DFT results

## Ge3Si3N8 in C2
HSE06@PBE results
calculated band gap: 4.49 eV

## A15 Nb3Sn in Pm-3n
DFT (PBEsol) results
ΔE_f: -0.22 eV per atom
measured: NbSn0.3333 (alloy, Pm-3n): formation enthalpy -21.59 kJ/mol (298 K, Knudsen effusion mass spectrometry at high temperature)